Relaxed structures from a DFT study of Ir on Ce's site in CeO2 (Fm-3m)

They can include metastable forms and reference structures, such as a clean host or a free molecule. Learned potentials proposed many of the starting structures, and made any amorphous part.

A periodic cell (Ce19IrO40, charge +4, net moment 1 μB), relaxed in HSE06 with forces of up to 0.19 eV/Å left:
60
Lattice="-2.7188 5.4377 8.1565 8.1565 5.4377 2.7188 -8.1565 5.4377 -2.7188" pbc="T T T"
O -4.15 4.056 -1.31
O -4.274 6.819 -1.29
Ce -2.685 2.688 -0.001
Ce -0.001 5.441 0.021
Ce -2.817 8.057 0.048
Ce -5.364 5.346 0.119
Ir -0.251 10.587 0.065
O -6.792 6.804 1.165
O -1.389 9.465 1.223
O -1.345 3.985 1.41
O 1.409 4.02 1.379
O -4.044 4.055 1.414
O -1.346 6.738 1.418
O 1.396 6.872 1.374
O -4.089 9.479 1.374
O 1.06 9.83 1.351
O -4.072 6.743 1.451
Ce 2.765 5.437 2.737
Ce -5.443 8.176 2.728
Ce -2.713 10.874 2.749
Ce -0.031 2.799 2.815
Ce -2.693 5.438 2.791
Ce 0.007 8.133 2.769
O -1.38 9.533 4.028
O 1.371 4.094 4.104
O 7.173 6.484 4.089
O -1.312 6.83 4.144
O 1.435 6.774 4.089
O 4.231 6.78 4.072
O -6.888 9.542 4.098
O 1.387 9.476 4.081
O -4.12 9.552 4.096
O -4.064 12.244 4.093
O -1.376 12.279 4.087
O -1.31 4.089 4.156
O -4.072 6.857 4.173
O -9.77 9.714 4.245
Ce 0.072 5.456 5.423
Ce -2.747 8.239 5.405
Ce -5.478 10.894 5.443
Ce -0.001 10.927 5.406
Ce 2.773 8.148 5.471
Ce -2.731 13.589 5.468
O -1.284 6.927 6.744
O 1.338 12.282 6.726
O 1.41 6.844 6.827
O -4.104 9.433 6.812
O -1.352 9.641 6.775
O 1.392 9.58 6.786
O -4.172 12.198 6.824
O -1.383 12.343 6.809
O 4.108 9.538 6.902
O -3.938 6.548 6.983
O -1.596 6.617 8.073
Ce 0.146 8.344 8.108
Ce -0.006 13.61 8.148
Ce 2.756 10.934 8.176
O 1.43 9.541 9.501
O 1.427 12.263 9.48
O 4.118 9.516 9.72

A periodic cell (Ce19IrO40, charge +3, net moment 2 μB), relaxed in HSE06 with forces of up to 0.11 eV/Å left:
60
Lattice="-2.7188 5.4377 8.1565 8.1565 5.4377 2.7188 -8.1565 5.4377 -2.7188" pbc="T T T"
O -6.654 6.71 -1.476
O -4.214 4.056 -1.334
O -4.007 6.785 -1.332
Ce -2.783 2.766 -0.085
Ce -5.396 5.466 0.051
Ce -2.736 8.095 0.099
O 1.016 9.707 1.206
O -1.309 3.789 1.344
O -6.794 6.763 1.324
O -4.084 6.797 1.341
O 3.966 6.771 1.337
O 1.307 6.908 1.324
O -4.182 9.537 1.335
O -4.08 4.099 1.441
O 1.458 4.106 1.383
O -1.362 6.537 1.413
O -1.625 9.154 1.653
Ce 0.063 2.705 2.706
Ce 2.753 5.456 2.717
Ce -5.443 8.15 2.698
Ce -2.758 10.762 2.718
Ce -2.718 5.368 2.778
Ce -0.094 8.045 2.804
O 7.207 6.349 3.702
O -1.391 12.228 3.893
O -4.056 6.755 3.987
O 1.367 9.452 3.971
O -1.334 4.039 4.093
O 1.313 4.031 4.072
O 1.446 6.735 4.1
O 4.248 6.814 4.063
O -6.74 9.528 4.06
O -4.065 9.493 4.061
O -4.134 12.198 4.08
O -1.323 6.785 4.2
O -1.364 9.529 4.186
O -9.405 9.596 4.19
Ce 0.069 5.361 5.414
Ce 2.731 8.148 5.434
Ce -2.82 8.227 5.414
Ce 0.009 10.818 5.393
Ce -5.468 10.937 5.432
Ce -2.66 13.517 5.355
Ir -10.559 10.888 5.456
O -4.359 7.141 6.541
O 1.381 9.552 6.719
O -1.323 12.189 6.695
O 1.242 6.828 6.808
O -1.355 9.408 6.846
O -4.121 9.752 6.8
O 1.372 12.258 6.794
O -4.014 12.504 6.817
O -1.703 6.612 6.978
O 4.1 9.481 6.977
Ce 2.696 10.988 8.108
Ce 0.017 13.549 8.105
Ce 0.106 8.236 8.193
Ce -2.69 10.872 8.157
O 1.542 9.503 9.466
O 4.47 10.017 9.986

A periodic cell (Ce19IrO40, charge +2, net moment 1 μB), relaxed in HSE06 with forces of up to 0.12 eV/Å left:
60
Lattice="-2.7188 5.4377 8.1565 8.1565 5.4377 2.7188 -8.1565 5.4377 -2.7188" pbc="T T T"
O -4.201 4.033 -1.307
O -6.519 7.155 -1.046
Ce -2.788 2.779 -0.049
Ce -0.03 5.46 0.022
Ir -0.03 10.577 0.019
Ce -5.422 5.545 0.08
Ce -2.745 8.127 0.051
O 1.195 9.931 1.202
O -4.118 6.857 1.338
O -1.267 9.347 1.284
O -1.38 3.878 1.39
O -4.121 4.142 1.447
O 1.36 4.304 1.365
O 3.924 6.74 1.39
O 1.263 7.029 1.359
O -4.063 9.556 1.39
O -1.418 6.642 1.47
O -6.843 6.738 1.496
Ce 0.066 2.756 2.745
Ce -5.466 8.161 2.743
Ce -2.748 10.831 2.717
Ce -2.75 5.372 2.781
Ce 2.722 5.469 2.759
Ce -0.07 8.089 2.813
O 7.143 6.402 3.724
O -1.429 12.251 3.925
O -4.092 6.732 3.989
O 1.322 9.452 3.998
O 1.348 4.038 4.105
O -1.356 4.089 4.14
O 1.396 6.745 4.115
O 4.203 6.844 4.102
O -4.125 9.475 4.103
O -1.427 9.523 4.057
O -6.865 9.558 4.1
O -4.174 12.173 4.084
O -1.35 6.812 4.278
Ce -0.031 10.81 5.418
Ce -5.502 10.908 5.445
Ce -2.709 13.527 5.388
Ce -0.048 5.392 5.504
Ce -2.84 8.178 5.47
Ce 2.687 8.161 5.459
O -4.424 7.152 6.531
O 1.338 9.579 6.749
O -1.362 12.075 6.733
O 1.171 6.845 6.818
O -1.401 9.314 6.812
O -4.141 9.738 6.841
O -6.704 12.179 6.812
O -4.044 12.464 6.845
O 4.053 9.445 6.912
O 1.339 12.291 6.862
O -1.489 14.779 6.897
O -1.752 6.41 7.169
Ce 2.641 10.975 8.118
Ce -0.031 13.564 8.145
Ce 0.001 8.207 8.251
O 1.427 9.47 9.508
O 4.209 9.929 9.687

A periodic cell (Ce19IrO40, charge +1), relaxed in HSE06:
60
Lattice="-2.7188 5.4377 8.1565 8.1565 5.4377 2.7188 -8.1565 5.4377 -2.7188" pbc="T T T"
O -6.914 6.683 -1.482
O -4.123 4.071 -1.355
O -4.129 6.807 -1.357
Ir 0 0.002 0.002
Ce -2.696 2.692 0.012
Ce -5.44 5.439 -0.03
Ce 0.001 5.44 -0.001
Ce -2.697 8.186 0.01
O -1.234 9.633 1.242
O 1.25 9.628 1.241
O 1.383 4.053 1.345
O -6.786 6.801 1.301
O 1.384 6.822 1.348
O -4.063 4.079 1.387
O -1.347 4.057 1.383
O -4.063 6.801 1.389
O -1.347 6.826 1.382
O -4.019 9.516 1.368
Ce 0.012 2.693 2.696
Ce -2.73 5.441 2.732
Ce 2.732 5.438 2.73
Ce -5.438 8.158 2.718
Ce 0.013 8.186 2.696
Ce -2.689 10.878 2.714
O 6.915 6.688 3.967
O -1.364 9.509 4.028
O 1.369 9.517 4.021
O -1.361 12.244 4.03
O -1.353 4.072 4.126
O 1.389 4.079 4.065
O -4.088 6.8 4.135
O -1.357 6.807 4.127
O 1.386 6.801 4.064
O 4.133 6.8 4.087
O -6.855 9.517 4.068
O -4.109 9.516 4.091
O -4.104 12.238 4.09
O -9.64 9.632 4.193
Ce -0.03 5.441 5.442
Ce 2.72 8.158 5.436
Ce -5.45 10.877 5.425
Ce 0.013 10.878 5.423
Ce -2.731 8.131 5.459
Ce -2.731 13.625 5.459
O 1.307 6.801 6.786
O -4.1 9.493 6.809
O -1.372 9.495 6.771
O 1.347 9.515 6.767
O 1.345 12.238 6.767
O -4.103 12.26 6.809
O -1.372 12.262 6.773
O -3.961 6.685 6.92
O -1.477 6.69 6.908
O 4.069 9.516 6.851
Ce -0.022 8.131 8.141
Ce -0.021 13.624 8.144
Ce 2.724 10.876 8.186
O 1.406 9.509 9.511
O 1.409 12.244 9.511
O 4.188 9.627 9.633

A periodic cell (Ce19IrO40, net moment 1 μB), relaxed in HSE06 with forces of up to 0.15 eV/Å left:
60
Lattice="-2.7188 5.4377 8.1565 8.1565 5.4377 2.7188 -8.1565 5.4377 -2.7188" pbc="T T T"
O -6.892 6.712 -1.642
O -4.21 4.064 -1.344
O -4.139 6.789 -1.328
Ce -2.68 2.652 0.013
Ce -5.466 5.421 -0.044
Ce -2.731 8.142 0.048
O -6.776 6.789 1.249
O 1.074 9.602 1.244
O -1.326 6.611 1.301
O -4.185 9.531 1.323
O -1.342 3.891 1.373
O -4.043 4.072 1.401
O 1.399 4.054 1.385
O -4.07 6.794 1.407
O 1.429 6.832 1.35
O -1.63 9.195 1.633
Ce 0.011 2.672 2.691
Ce -2.727 5.417 2.732
Ce 2.724 5.413 2.723
Ce -5.453 8.166 2.717
Ce -0.034 8.15 2.708
Ce -2.712 10.826 2.731
O 6.885 6.472 3.984
O -1.391 6.784 3.969
O 1.401 9.506 4
O -1.333 12.247 4.036
O -1.377 4.071 4.112
O 1.328 4.057 4.071
O -4.107 6.804 4.147
O 1.383 6.783 4.089
O 4.13 6.806 4.075
O -6.833 9.511 4.076
O -4.09 9.529 4.06
O -4.039 12.25 4.081
O -1.314 9.533 4.185
O -9.589 9.831 4.162
Ce 0.005 5.486 5.418
Ce 2.745 8.143 5.434
Ce -2.675 8.164 5.441
Ce -5.433 10.904 5.428
Ce 0.017 10.896 5.42
Ce -2.72 13.641 5.458
O -1.088 7.106 6.526
O 1.361 9.521 6.737
O 1.47 6.786 6.826
O -4.139 9.487 6.798
O 1.335 12.245 6.754
O -4.106 12.264 6.767
O -1.367 12.414 6.777
O -3.79 6.716 6.902
O 4.066 9.519 6.904
O -1.384 9.693 6.851
Ce 0.023 8.173 8.103
Ce -0.028 13.662 8.138
Ir -2.712 5.439 8.152
Ce -2.714 10.873 8.154
Ce 2.757 10.89 8.193
O 1.433 9.522 9.478
O 1.5 12.244 9.495
O 4.189 9.607 9.8

A periodic cell (Ce19IrO40, charge -1), relaxed in HSE06:
60
Lattice="-2.7188 5.4377 8.1565 8.1565 5.4377 2.7188 -8.1565 5.4377 -2.7188" pbc="T T T"
O -6.868 6.738 -1.616
O -4.205 4.068 -1.349
O -4.122 6.786 -1.328
Ce -5.475 5.424 -0.052
Ir 0 0.002 0.002
Ce -2.67 2.639 0.016
Ce 0.001 5.438 0
Ce -2.731 8.15 0.035
O -1.331 6.604 1.288
O -6.777 6.785 1.259
O -4.21 9.538 1.323
O 1.096 9.575 1.279
O -1.344 3.895 1.366
O -4.047 4.069 1.395
O 1.382 4.058 1.397
O -4.082 6.797 1.402
O 1.425 6.823 1.357
O -1.702 9.132 1.702
Ce 0.003 2.658 2.687
Ce -2.735 5.417 2.722
Ce 2.708 5.415 2.728
Ce -5.457 8.165 2.721
Ce -0.029 8.156 2.71
Ce -2.707 10.836 2.735
O -1.41 6.773 3.948
O 6.849 6.499 4.021
O 1.401 9.511 4.022
O -1.391 4.068 4.095
O 1.311 4.05 4.081
O -4.118 6.804 4.135
O 1.37 6.786 4.095
O 4.108 6.806 4.078
O -6.825 9.509 4.08
O -4.087 9.528 4.063
O -9.567 9.816 4.138
O -1.326 12.246 4.063
O -4.028 12.264 4.077
O -1.306 9.541 4.209
Ce -0.01 5.478 5.423
Ce 2.74 8.149 5.437
Ce -2.686 8.158 5.447
Ce -5.425 10.899 5.43
Ce 0.019 10.897 5.436
Ce -2.72 13.657 5.47
O -1.015 7.182 6.456
O 1.493 6.776 6.835
O -4.141 9.492 6.8
O 1.365 9.518 6.756
O 1.33 12.246 6.763
O -4.099 12.257 6.761
O -1.373 12.42 6.791
O -3.813 6.741 6.878
O 4.061 9.53 6.899
O -1.386 9.711 6.87
Ce 0.014 8.165 8.123
Ce -0.047 13.676 8.142
Ce 2.758 10.891 8.21
O 1.405 9.529 9.486
O 1.488 12.246 9.506
O 4.152 9.577 9.774

A periodic cell (Ce19IrO40, charge -2, net moment 1 μB), relaxed in HSE06 with forces of up to 0.18 eV/Å left:
60
Lattice="-2.7188 5.4377 8.1565 8.1565 5.4377 2.7188 -8.1565 5.4377 -2.7188" pbc="T T T"
O -6.642 6.933 -1.19
Ce -5.469 5.437 -0.018
Ce -2.706 2.713 0.054
Ce -2.706 8.161 0.054
O -1.357 4.113 1.324
O 1.35 4.106 1.347
O -1.357 6.761 1.324
O 1.35 6.768 1.348
O -4.141 9.52 1.342
O -4.073 4.073 1.357
O 4.073 4.077 1.367
O -6.809 6.79 1.433
O -4.074 6.801 1.358
O 4.074 6.798 1.367
O -1.513 9.373 1.517
O 1.515 9.378 1.529
Ce -0.002 2.673 2.682
Ce -2.713 5.437 2.726
Ce 2.714 5.437 2.707
Ce -5.452 8.156 2.714
Ce -0.002 8.202 2.682
Ce -2.692 10.875 2.667
O -1.354 4.061 4.03
O -4.097 6.812 4.039
O -1.354 6.814 4.031
O 1.339 4.085 4.071
O 1.339 6.79 4.07
O 4.015 6.792 4.061
O -9.485 9.492 4.081
O -6.792 9.516 4.06
O -4.069 9.513 4.064
O -1.357 9.535 4.132
O -4.069 12.237 4.064
O -1.356 12.216 4.132
O 6.643 6.94 4.236
O 1.347 9.523 4.152
Ce 0.027 5.437 5.388
Ce -2.71 8.192 5.389
Ce 2.704 8.157 5.432
Ce -5.436 10.875 5.438
Ce -2.71 13.559 5.389
Ce -0.001 10.875 5.466
O -4.105 6.825 6.806
O -1.33 6.82 6.799
O 1.363 6.797 6.78
O -6.739 9.53 6.782
O -4.051 9.517 6.766
O -1.349 9.508 6.81
O 1.367 9.522 6.836
O 4.059 9.501 6.758
O -6.739 12.22 6.782
O -4.052 12.233 6.767
O -1.349 12.242 6.81
O 1.367 12.228 6.836
Ir -2.72 5.436 6.87
Ce -2.714 10.875 8.142
Ce 2.7 10.875 8.12
Ce -0.004 8.134 8.228
Ce -0.004 13.615 8.228
O 4.05 9.485 9.524

A periodic cell (Ce19IrO40, charge -3), relaxed in HSE06:
60
Lattice="-2.7188 5.4377 8.1565 8.1565 5.4377 2.7188 -8.1565 5.4377 -2.7188" pbc="T T T"
O -6.646 6.926 -1.199
Ce -2.703 2.712 0.046
Ce -5.463 5.437 -0.023
Ce -2.703 8.163 0.046
O -4.077 4.07 1.345
O -1.362 4.11 1.322
O -4.077 6.804 1.345
O -1.362 6.765 1.322
O 1.34 4.105 1.36
O 4.052 4.076 1.387
O -6.803 6.785 1.432
O 1.34 6.769 1.36
O 4.052 6.8 1.387
O -4.138 9.525 1.353
O -1.509 9.382 1.513
O 1.511 9.385 1.52
Ce -0.006 2.675 2.689
Ce -2.715 5.437 2.726
Ce 2.695 5.437 2.724
Ce -5.452 8.161 2.723
Ce -0.006 8.2 2.689
Ce -2.684 10.875 2.697
O -1.358 4.057 4.005
O -4.101 6.811 4.015
O -1.358 6.817 4.006
O -9.452 9.461 4.049
O 1.338 4.074 4.08
O 1.338 6.8 4.08
O 4.018 6.787 4.072
O -6.776 9.519 4.076
O -4.064 9.512 4.068
O -1.34 9.533 4.141
O -4.063 12.238 4.067
O -1.34 12.217 4.141
O 6.647 6.931 4.232
O 1.353 9.527 4.152
Ce -0.017 5.437 5.414
Ce -2.709 8.15 5.421
Ce 2.704 8.152 5.442
Ce -5.413 10.875 5.438
Ce -2.709 13.599 5.421
Ce -0.003 10.875 5.482
Ir -2.718 5.437 6.748
O 4.056 9.501 6.734
O 1.381 6.794 6.795
O -4.138 6.854 6.772
O -1.295 6.851 6.768
O -6.738 9.528 6.78
O -4.053 9.524 6.779
O -1.348 9.518 6.828
O 1.366 9.513 6.841
O -6.738 12.222 6.779
O -4.053 12.226 6.78
O -1.348 12.231 6.827
O 1.365 12.237 6.841
Ce -2.718 10.875 8.145
Ce 2.73 10.875 8.148
Ce -0.006 8.141 8.22
Ce -0.006 13.609 8.22
O 4.018 9.459 9.49

A periodic cell (Ce19IrO40, charge -1, net moment 2 μB), relaxed in HSE06 with forces of up to 0.18 eV/Å left:
60
Lattice="-2.7188 5.4377 8.1565 8.1565 5.4377 2.7188 -8.1565 5.4377 -2.7188" pbc="T T T"
O -6.651 6.931 -1.21
Ce -2.789 2.809 0.015
Ce -5.501 5.437 -0.029
Ce -2.788 8.07 -0.03
O -1.399 4.106 1.339
O 1.324 4.105 1.347
O -1.385 6.837 1.332
O -1.35 9.56 1.325
O -4.101 4.076 1.356
O 4.044 4.056 1.358
O 1.336 6.748 1.362
O -6.82 6.795 1.417
O -4.098 6.799 1.357
O 4.059 6.81 1.363
O -4.086 9.506 1.376
O 1.502 9.359 1.52
Ce 0.062 2.722 2.704
Ce -2.713 5.448 2.72
Ce 2.724 5.432 2.708
Ir 6.956 5.441 2.717
Ce 0.08 8.139 2.714
Ce -5.438 8.163 2.732
Ce -2.78 10.908 2.79
O -9.342 9.385 3.932
O -1.378 4.094 4.026
O -1.366 6.791 4.014
O 1.372 4.073 4.074
O -4.091 6.805 4.101
O 1.366 6.807 4.073
O 4.056 6.811 4.101
O 6.807 6.841 4.106
O -6.718 9.511 4.092
O -4.035 9.534 4.075
O -1.354 9.514 4.054
O 1.337 9.52 4.143
O -4.048 12.243 4.076
O -1.358 12.239 4.089
Ce -2.626 8.157 5.425
Ce -5.41 10.865 5.439
Ce -0.015 10.881 5.443
Ce -0.023 5.433 5.468
Ce 2.708 8.153 5.456
Ce -2.639 13.62 5.453
O -1.207 6.941 6.635
O -4.074 6.756 6.824
O 1.42 6.777 6.809
O -6.754 9.536 6.797
O -4.073 9.471 6.791
O 1.344 9.51 6.814
O 4.05 9.531 6.792
O -1.378 9.553 6.785
O -6.752 12.212 6.79
O -4.078 12.223 6.791
O -1.376 12.213 6.81
O 1.352 12.215 6.81
Ce -2.732 10.876 8.149
Ce 2.637 10.85 8.088
Ce -0.055 8.104 8.156
Ce -0.038 13.629 8.16
O 4.087 9.483 9.483

A periodic cell (Ce19IrO40, charge +2, net moment 3 μB), relaxed in HSE06:
60
Lattice="-2.7188 5.4377 8.1565 8.1565 5.4377 2.7188 -8.1565 5.4377 -2.7188" pbc="T T T"
O -4.163 4.062 -1.345
O -6.438 7.265 -0.933
Ce -2.794 2.756 0.029
Ce -0.029 5.441 0.022
Ce -2.754 8.123 -0.041
Ir -0.029 10.878 0.021
Ce -5.446 5.537 0.056
O -1.252 9.63 0.894
O -0.879 1.247 1.228
O -4.113 4.082 1.327
O 1.201 10.078 1.27
O -1.439 4.046 1.423
O 3.925 4.111 1.427
O 1.268 4.327 1.355
O -4.121 6.8 1.41
O 4.103 6.819 1.388
O 1.365 7.051 1.38
O -4.018 9.523 1.428
O -6.871 6.791 1.533
O -1.373 6.843 1.473
Ce -2.742 5.42 2.748
Ce 2.73 5.468 2.748
Ce -2.778 10.865 2.748
Ce 0.045 2.782 2.792
Ce -5.454 8.143 2.765
Ce -0.016 8.17 2.755
O -1.439 9.487 3.934
O 1.312 9.496 4.036
O -1.452 12.223 4.001
O 1.399 4.107 4.118
O 1.358 6.798 4.071
O 4.179 6.813 4.109
O -6.957 9.507 4.091
O -4.137 9.52 4.129
O -4.177 12.211 4.083
O -1.326 4.097 4.198
O -4.09 6.822 4.163
O -1.341 6.831 4.266
Ce -2.764 8.146 5.446
Ce 2.676 8.175 5.434
Ce -2.823 13.539 5.409
Ce -0.003 5.454 5.453
Ce -5.507 10.853 5.452
Ce -0.037 10.898 5.451
O -1.407 9.474 6.727
O 4.092 9.527 6.666
O 1.24 6.796 6.772
O -4.144 9.271 6.821
O 1.343 9.52 6.789
O -4.046 11.993 6.846
O -6.704 12.208 6.774
O -1.34 12.271 6.775
O -3.977 6.242 6.928
O 1.335 12.237 6.872
O -1.895 15.071 6.97
O -1.524 6.688 7.305
Ce 2.668 10.783 8.145
Ce -0.023 8.197 8.241
Ce 0.014 13.561 8.17
O 3.66 9.055 9.134

A periodic cell (Ce19IrO40, charge +4, net moment 3 μB), relaxed in HSE06 with forces of up to 0.10 eV/Å left:
60
Lattice="-2.7188 5.4377 8.1565 8.1565 5.4377 2.7188 -8.1565 5.4377 -2.7188" pbc="T T T"
O -4.103 4.071 -1.335
O -4.249 6.837 -1.305
Ce -2.714 2.725 0.013
Ce 0.012 5.426 0.039
Ce -2.791 8.066 -0.037
Ce -5.355 5.376 0.135
Ir -0.13 10.753 0.272
O -1.338 9.525 1.04
O -6.787 6.846 1.199
O -4.047 4.052 1.329
O 1.343 4.02 1.372
O 3.985 4.166 1.384
O -1.31 6.809 1.412
O 1.437 6.882 1.389
O -4.041 9.485 1.392
O -1.374 4.048 1.452
O -4.068 6.755 1.471
O 1.139 9.945 1.53
Ce 2.775 5.442 2.733
Ce -5.415 8.178 2.725
Ce 0.036 8.153 2.748
Ce -2.737 10.9 2.742
Ce -2.672 5.472 2.783
Ce -0.046 2.841 2.862
O -1.386 9.547 3.954
O 1.418 4.136 4.11
O 1.429 6.813 4.082
O 4.226 6.789 4.071
O -1.271 6.869 4.117
O -6.945 9.539 4.093
O 1.389 9.506 4.145
O -4.131 9.575 4.091
O -4.083 12.246 4.082
O -1.395 12.275 4.132
O -1.281 4.118 4.246
O 7.213 6.591 4.245
O -4.036 6.867 4.239
Ce -2.702 8.285 5.338
Ce 0.126 5.508 5.388
Ce -5.506 10.869 5.444
Ce 0.006 10.962 5.405
Ce 2.775 8.179 5.45
Ce -2.817 13.546 5.457
O -1.299 6.922 6.704
O 4.153 9.577 6.698
O -1.322 9.659 6.735
O 1.362 12.27 6.718
O 1.404 6.833 6.812
O -4.062 9.246 6.827
O 1.425 9.568 6.816
O -1.345 12.372 6.838
O -4.134 11.96 6.853
O -3.948 6.197 7.184
O -1.953 15.148 7.18
O -1.516 6.709 8.075
Ce 0.136 8.36 8.104
Ce 2.775 10.818 8.153
Ce 0.072 13.529 8.162
O 3.692 9.061 9.177
O 1.478 12.284 9.461

A periodic cell (Ce19IrO40, charge +7, net moment 4 μB), relaxed in HSE06:
60
Lattice="-2.7188 5.4377 8.1565 8.1565 5.4377 2.7188 -8.1565 5.4377 -2.7188" pbc="T T T"
O -4.237 4.006 -1.252
O -6.564 6.578 -1.343
O -4.006 6.732 -1.275
Ce 0.04 5.431 0.024
Ce -2.772 2.804 0.07
Ce -2.785 7.948 0.055
Ce -5.309 5.403 0.204
O -0.917 1.291 0.989
O -0.084 9.613 1.098
O -6.781 6.783 1.345
O -4.036 9.457 1.338
O -1.429 9.456 1.349
O 1.477 4.032 1.359
O -4.027 6.73 1.428
O 1.419 6.843 1.36
O -4.013 4.039 1.482
O -1.315 3.978 1.471
O -1.322 6.678 1.456
Ce 2.825 5.398 2.693
Ce -5.406 8.141 2.725
Ce -2.803 10.822 2.74
Ce 0.082 2.771 2.779
Ce -2.651 5.376 2.856
Ce 0.008 7.921 2.869
O 1.401 9.418 3.894
O -1.4 12.19 3.909
O 1.405 4.06 4.084
O 1.449 6.702 4.121
O -4.053 6.79 4.101
O 4.218 6.779 4.069
O -6.75 9.437 4.105
O -4.053 9.522 4.083
O -1.363 9.456 4.053
O -4.109 12.158 4.081
O -1.283 6.737 4.235
O -1.291 4.005 4.275
O -9.326 9.938 4.682
Ce -0.031 10.854 5.333
Ce -2.689 13.395 5.301
Ce 2.738 8.073 5.431
Ce -2.689 8.293 5.367
Ce 0.13 5.371 5.478
Ce -5.483 10.841 5.481
O -4.171 6.486 6.638
O 1.319 9.457 6.648
O 1.335 12.168 6.733
O -1.325 12.348 6.7
O 1.305 6.756 6.85
O -4.158 9.44 6.829
O -1.381 9.632 6.758
O -4.042 12.321 6.83
O 4.079 9.422 6.932
O -1.599 7.008 7.038
Ce 2.568 10.809 7.9
Ce 0.122 13.446 8.143
Ce 0.103 8.217 8.159
Ir -2.246 5.775 8.298
O 1.549 9.43 9.419
O 1.427 12.188 9.464
O 4.466 10.755 9.654

A periodic cell (Ce19IrO40, charge +6, net moment 1 μB), relaxed in HSE06 with forces of up to 0.13 eV/Å left:
60
Lattice="-2.7188 5.4377 8.1565 8.1565 5.4377 2.7188 -8.1565 5.4377 -2.7188" pbc="T T T"
O -6.532 6.566 -1.394
O -4.249 3.994 -1.276
O -3.975 6.732 -1.296
Ce -2.768 2.752 0.026
Ce 0.036 5.412 0.02
Ce -2.769 7.967 0.055
Ce -5.325 5.404 0.162
O -0.882 1.245 1.009
O -0.019 9.718 1.236
O -1.382 9.433 1.321
O -1.302 3.92 1.45
O 1.483 4.042 1.371
O -4.046 6.729 1.385
O -6.781 6.766 1.352
O 1.374 6.861 1.357
O -4.029 9.454 1.36
O -4.02 4.034 1.469
O -1.342 6.643 1.451
Ce 2.812 5.4 2.713
Ce -5.413 8.128 2.72
Ce 0.099 2.739 2.775
Ce -2.665 5.352 2.823
Ce -2.782 10.797 2.758
Ce -0.005 7.936 2.863
O 1.404 9.414 3.936
O -1.386 12.179 3.926
O -4.045 6.767 4.031
O 1.403 4.047 4.087
O 1.44 6.7 4.126
O 4.239 6.765 4.078
O -1.37 9.445 4.063
O -6.798 9.459 4.094
O -4.075 9.502 4.087
O -4.093 12.151 4.087
O -1.278 3.99 4.244
O -1.296 6.726 4.22
O -9.492 9.838 4.599
Ce -2.672 13.418 5.314
Ce 2.745 8.091 5.444
Ce -2.728 8.228 5.376
Ce -0.008 10.823 5.367
Ce 0.096 5.374 5.481
Ce -5.475 10.847 5.47
O -4.187 6.761 6.66
O 1.363 9.485 6.692
O -1.314 12.289 6.703
O 1.315 6.765 6.84
O -4.162 9.507 6.83
O -1.37 9.569 6.78
O 1.362 12.189 6.767
O -4.018 12.366 6.834
O 4.099 9.421 6.943
O -1.528 6.942 6.985
Ce 2.644 10.869 7.995
Ce 0.085 13.456 8.132
Ir -2.297 5.785 8.223
Ce 0.132 8.222 8.169
O 1.563 9.437 9.454
O 1.344 12.177 9.485
O 4.412 10.884 9.662

A periodic cell (Ce19IrO40, charge +7, net moment 2 μB), relaxed in DD-RSH-CAM:
60
Lattice="-2.7188 5.4377 8.1565 8.1565 5.4377 2.7188 -8.1565 5.4377 -2.7188" pbc="T T T"
O -6.564 6.558 -1.342
O -4.004 6.733 -1.288
O -4.223 4.005 -1.243
Ce 0.04 5.433 0.022
Ce -2.783 2.819 0.073
Ce -2.786 7.941 0.059
Ce -5.306 5.406 0.207
O -0.892 1.335 0.963
O -0.091 9.649 1.15
O -4.052 9.446 1.333
O -1.456 9.493 1.309
O 1.479 4.025 1.368
O -4.031 6.72 1.419
O -6.777 6.786 1.351
O 1.405 6.838 1.351
O -4.011 4.03 1.485
O -1.313 4 1.46
O -1.337 6.699 1.46
Ce 2.828 5.395 2.69
Ce -5.407 8.138 2.728
Ce -2.814 10.799 2.738
Ce 0.083 2.788 2.79
Ce -2.651 5.384 2.863
Ce 0.005 7.926 2.864
O 1.409 9.427 3.903
O -1.404 12.183 3.9
O 1.388 4.068 4.095
O 1.447 6.708 4.114
O -4.054 6.786 4.101
O 4.221 6.766 4.074
O -6.738 9.431 4.104
O -1.356 9.449 4.056
O -4.044 9.52 4.069
O -4.119 12.152 4.078
O -1.279 6.737 4.229
O -1.299 3.996 4.261
O -9.289 9.962 4.737
Ce -0.025 10.849 5.332
Ce -2.699 13.362 5.27
Ce 2.731 8.073 5.428
Ce -2.684 8.298 5.367
Ce 0.137 5.368 5.47
Ce -5.491 10.833 5.484
O -4.168 6.473 6.654
O 1.318 9.45 6.652
O 1.344 12.159 6.741
O -1.312 12.348 6.685
O 1.299 6.75 6.839
O -4.154 9.437 6.818
O -1.375 9.629 6.759
O -4.034 12.309 6.835
O 4.071 9.424 6.937
O -1.613 7.003 7.034
Ce 2.569 10.803 7.901
Ce 0.126 13.431 8.137
Ce 0.105 8.216 8.155
Ir -2.249 5.782 8.301
O 1.546 9.431 9.414
O 1.414 12.183 9.466
O 4.488 10.77 9.68
